Ni$_{3}$GaAs$_{3}$ (Pmn2$_{1}$); r²SCAN+rVV10; mean atomic volume 14 Å³ per atom
Fe$_{2}$PdSb$_{6}$ (P2$_{1}$/c), double counting: fixed, bands: r2scan, kelvin: 600; r²SCAN+DMFT at 600 K with a fixed double counting, paramagnetic; DMFT gap in the paramagnetic phase 0.0 eV; max. long-lived local moment m$_{z}$ (DMFT, PM phase) 0.45 μ_B; largest equal-time local moment ⟨m_z²⟩^(1/2) from dynamical mean-field theory (DMFT) 1.72 μ_B
YBiIn2O6 (P3); r²SCAN+rVV10; heat of formation -2.2 eV atom⁻¹
TaCo$_{3}$CuAs$_{4}$ (Pm); r²SCAN+rVV10; mean atomic volume 15 Å³ per atom
Mn$_{2}$Al (I4/mmm); DFT (r2SCAN); heat of formation -0.2 eV atom⁻¹
Sc$_{3}$MoN$_{4}$ (C2); DFT (r2SCAN); crystallographic density D$_{x}$ 5.44 g/cm^3; energy above the convex hull of competing phases 13 meV atom⁻¹; cohesive energy 6.37 eV atom⁻¹
YW$_{4}$B (P2$_{1}$/c); DFT (r2SCAN); heat of formation -0.1 eV atom⁻¹
FeSe$_{2}$ (P-3m1), double counting: fixed, kelvin: 600; PBEsol+DMFT at 600 K with a fixed double counting, paramagnetic; DMFT gap in the paramagnetic phase 0.0 eV; DMFT mass enhancement 1/Z 2.90; DMFT electronic specific heat coefficient per formula unit 41.8 mJ/(mol K²); max. long-lived local moment m$_{z}$ (DMFT, PM phase) 1.50 μ_B; largest equal-time local moment ⟨m_z²⟩^(1/2) from dynamical mean-field theory (DMFT) 2.17 μ_B; vs measured: FeSe2 (orthorhombic, Pnnm): band gap 1.0 eV
ZnAl$_{2}$Se$_{4}$ (P-3m1); hybrid DFT (HSE06); theoretical minimum direct band gap 0.99 eV; vs measured: ZnAl2Se4 (I-4): band gap 3.5 eV (single crystal, 298 K)
V$_{2}$WO$_{7}$ (Cm); r²SCAN+U; mean atomic volume 12 Å³ per atom
β-FeB (Pnma); DFT (r2SCAN); max. atomic moment 2.19 μ_B; spontaneous magnetization 0.00 T; absolute DOS spin polarization at E$_{F}$ 0.00 %; lowest energy among non-FM spin configurations, referenced to FM -11 meV per magnetic atom; vs measured: ordered moment 1.1 μB (for Fe, 4 K, magnetisation), saturation moment per atom 0.56 μB (FeB type, bulk magnetic measurements)
LiLaGe (P6$_{3}$mc), (10-10) face; DFT (r2SCAN); electron work function 2.7 eV
Au2Sn2O3 (P-1); r²SCAN+rVV10; heat of formation -1.2 eV atom⁻¹
Na9Ni7Al12O36 (Amm2); DFT (r2SCAN); heat of formation -2.2 eV atom⁻¹
Sc$_{2}$GaO$_{4}$ (P2$_{1}$/c); DFT (r2SCAN); heat of formation -3.2 eV atom⁻¹
LiSi$_{2}$N$_{3}$ (Pbcn); hybrid DFT (HSE06); theoretical band gap 6.3 eV; vs measured: LiSi2N3 (Cmc21): optical gap 6.4 eV (the energy of exciton creation, at an unstated temperature, by diffuse reflectance)
Fe$_{3}$TiO$_{6}$ (C2/m); r²SCAN+U; crystallographic density D$_{x}$ 4.72 g/cm^3; energy above the convex hull of competing phases 165 meV atom⁻¹
MgBe3SiP4 (P63mc); DFT (r2SCAN); crystallographic density D$_{x}$ 2.41 g/cm^3; energy above the convex hull of competing phases 156 meV atom⁻¹; cohesive energy 3.85 eV atom⁻¹
TcCCl$_{7}$ (P2$_{1}$/c); r²SCAN+rVV10; magnetic moment 0.0 Bohr magnetons per atom
CuMn2WN4 (I-4); DFT (r2SCAN); bulk modulus 143 GPa
BiGaO$_{2}$(CO$_{3}$) (P-1); r²SCAN+rVV10; magnetic moment 0.0 Bohr magnetons per atom
Hf$_{2}$Ag$_{3}$B$_{3}$ (Imm2); DFT (r2SCAN); crystallographic density D$_{x}$ 10.84 g/cm^3; energy above the convex hull of competing phases 311 meV atom⁻¹; cohesive energy 5.29 eV atom⁻¹; N(E$_{F}$) 0.43 per eV per atom
NbFe$_{2}$Rh$_{3}$ (P4mm); DFT (r2SCAN) (remark: the magnetic order is undecided); max. atomic moment 3.13 μ_B; spontaneous magnetization 0.81 T; absolute DOS spin polarization at E$_{F}$ 21 %; lowest energy among non-FM spin configurations, referenced to FM 0.0 meV per magnetic atom
MgTiTa$_{2}$N$_{4}$ (Pmma); DFT (r2SCAN); heat of formation -1.5 eV atom⁻¹